DFT-LDA run on TlMn3Te3 (P63/m) finished: atomic volume = 21.6 Å3/atom
GGA-PBEsol run on AlGa6InN8 (Pm), (010) biaxial strain, ε = +1% finished: atomic volume = 11.9 Å3/atom
CHGNet 0.3.0+D3(BJ) (machine-learned potential) run on ceria (CeO2) (Fm-3m), (111) biaxial strain, ε = +0.5% finished: atomic volume = 13.4 Å3/atom [expt.: unstrained CeO2 (Fm-3m): volume 13.19 Å³/atom (295 K, diffraction)]
DFT-LDA run on α-PbO (P4/nmm), (001) biaxial strain, ε = +2.25% finished: atomic volume = 19.0 Å3/atom [expt.: unstrained PbO (P4/nmm): volume 19.88 Å³/atom (300 K, diffraction)]
SevenNet-0 (machine-learned potential) run on Mg3FeSi2O8 (Pmc21) finished: atomic volume = 10.9 Å3/atom
PET-MAD-S 1.6+D3(BJ) (machine-learned potential) run on Al2Ga3As2Sb3 (Imm2) finished: atomic volume = 26.1 Å3/atom
GGA-PBEsol run on Au finished: atomic volume = 17.0 Å3/atom [expt.: volume 16.96 Å³/atom (diffraction)]
rVV10 run on CrTiO2Br2 (Pmm2) finished: atomic volume = 18.4 Å3/atom
PET-MAD-S 1.6 (machine-learned potential) run on Hf6C5 (C2/m), +0.8% biaxial strain in the (001) plane finished: atomic volume = 13.8 Å3/atom
GGA-PBEsol run on Y2GeMoS8 (I-4m2), (001) biaxial strain, ε = -2% finished: atomic volume = 23.6 Å3/atom
MACE-MPA-0 (machine-learned potential) run on TaTi2KO6 (P4mm) (remark: not the ground state) finished: atomic volume = 14.6 Å3/atom
GFN1-xTB (tight binding) run on Sc3Si6N11 (P4bm) finished: atomic volume = 12.1 Å3/atom